Q: What does r2SCAN meta-GGA give for Bi2OSe2 (Cmc21)?
A: The hole conductivity effective mass (directional harmonic mean) is 0.661 mₑ.

Q: What does r2SCAN+D3(BJ) give for SbS (P-3m1, trigonal) (+1.5% shear deformation between [11-20] and [0001])?
A: The theoretical band gap E_g is 0.00 eV.

Task: estimate the r2SCAN meta-GGA result for W2InScO8 (P-3m1, trigonal).
Answer: theoretical smallest direct gap 3.644 eV

Task: estimate the HSE06 hybrid DFT result for La3N2S (C2/m, monoclinic).
Answer: average DOS within approximately ±0.4 eV of the Fermi level 0.195 states/eV per atom

Task: estimate the HSE06 hybrid DFT result for NbTa4MoC6 (P3m1, trigonal) (remark: doubtful: it includes the strain energy of another functional's geometry).
Answer: ΔE_f -0.58 eV/atom

Q: What does r2SCAN meta-GGA give for Ba2SrMg2Sb4 (C2/m) (on the lattice of Ba2SrMg2As4) (remark: without LO-TO splitting)?
A: The top zone-centre optical mode is 303 cm^-1.

Q: What does HSE06 hybrid DFT give for Hf2Ru (P4/mmm)?
A: The average DOS within approximately ±0.2 eV of the Fermi level is 0.595 states/eV per atom.

Q: What does DFT-LDA give for PtZn2SrGe (I4mm, tetragonal)?
A: The theoretical band gap E_g is 0.00 eV.

Task: estimate the r2SCAN+SOC result for Bi4Hg3CdAs4 (P3m1, trigonal).
Answer: average DOS within approximately ±0.4 eV of the Fermi level 0.347 states/eV per atom and excess enthalpy over a mechanical mixture of P3m1 HgBiAs and P3m1 CdBiAs 2.217 meV per atom

Q: What does r2SCAN meta-GGA give for ordered Ga0.4Al0.6P (I-4m2, tetragonal)?
A: The volume is 20.4 Å³ per atom.

Q: What does DFT (PBEsol) give for Rh2LaCa (P4/mmm, tetragonal)?
A: The G_VRH is 17.64 GPa, the E_VRH is 49.34 GPa, the elastic modulus C11 is 112.2 GPa, the elastic modulus C12 is 86.69 GPa, the elastic modulus C13 is 60.20 GPa and the elastic modulus C33 is 100.9 GPa.

Task: estimate the SG4 result for beta-GeTe.
Answer: volume 25.3 Å³ per atom
In the lab, it shows a volume of 27.16 Å³/atom (diffraction).

Task: estimate the r2SCAN meta-GGA result for TiAg2BeSe4 (I-4, tetragonal).
Answer: effective mass of electrons 1.10 mₑ

Q: What does HSE06+D3(BJ) give for InYSe3 (Cm, monoclinic)?
A: The volume is 27.5 Å³ per atom.

Task: estimate the DFT (PBEsol) result for MgTe (P42/mnm, tetragonal) (remark: without LO-TO splitting).
Answer: top zone-centre optical mode 274 cm^-1

Q: What does r2SCAN meta-GGA give for AlCo7 (Fm-3m, cubic)?
A: The theoretical band gap E_g is 0.00 eV.